DFT results

CsRbMnCl4Br2 (I-4m2) by PET-OMat-S (machine-learned potential) -> minimum optical phonon frequency ω$_{min}$ at the Γ point (imaginary modes negative) 29.73 1/cm
lithium superoxide (P4$_2$/mnm) by MACE-MPA-0 (machine-learned potential) (remark: doubtful: it relaxed to a cell whose proportions differ from the given one's by over 8%) -> mean atomic volume 10.1 A^3/atom; vs experimental value: LiO2 (Fm-3m): volume 8.59 Å³/atom (diffraction)
BaCa$_2$GaO$_4$F (I4/mcm), with the lattice vectors of BaSr$_2$GaO$_4$F by PBEsol -> conduction-band effective mass 0.39 mₑ
EuPd$_3$B (Pm-3m) by r2SCAN -> E$_f$ -0.53 eV atom⁻¹
MnFe (P4/nmm) by PBEsol+SOC -> net magnetization 1.48 Bohr magnetons per atom
CH$_4$N$_2$Te (P2$_1$2$_1$2) by rVV10 -> calculated E$_{gap}$ 1.77 eV
WMo2S6, sheet, +1.5% biaxial strain in its plane by GFN1-xTB (tight binding) -> conduction-band effective mass 0.46 mₑ
YTe (P-6m2) by OFR2 -> DOS within ~0.2 eV of E$_F$ 1.347 states/eV per atom, average electron speed at the Fermi level 2.660 10⁵ m/s
BaTl2Se2O8 (R-3m) by PBEsol -> isotropic shear modulus μ (Hill approximation) 7.89 GPa, Young's modulus (Voigt–Reuss–Hill average) 22.11 GPa, elastic stiffness constant C$_{11}$ 46.70 GPa, elastic stiffness constant C$_{12}$ 39.25 GPa, elastic stiffness constant C$_{13}$ 26.65 GPa
MnNi$_6$Ga (P4/mmm), -2.4% uniaxial strain parallel to [001] by LAK (remark: doubtful) -> total energy per atom referenced to zero strain 1.657 meV/atom, uniaxial tensile stress (negative in compression) -1.853 GPa
Ta2GaC MAX phase (P63/mmc) by r2SCAN -> DOS within ~0.2 eV of E$_F$ 0.357 states/eV per atom
FeCo3Si2 (Cm), Cm order with 38% unlike pairs by PET-OMat-S (machine-learned potential) -> Debye temperature derived from elastic moduli 427.0 K